Calculated properties

1. orthorhombic ZnSrSiS4 (Ama2, no. 40): an estimate of Ce³⁺'s light (r²SCAN+U ΔSCF and a learned potential's force constants) predicted Stokes shift ΔS of the Ce³⁺ activator 0.12 eV, estimated PL linewidth of each Ce(III) doublet component at T = 300 K 135 meV
2. monoclinic Sr2MgB2O6 (C2/m, no. 12): an estimate of Ce³⁺'s light (PBEsol ΔSCF and a learned potential's force constants) predicted Stokes shift ΔS of the Ce³⁺ activator 0.63 eV, estimated PL linewidth of each Ce(III) doublet component at T = 300 K 318 meV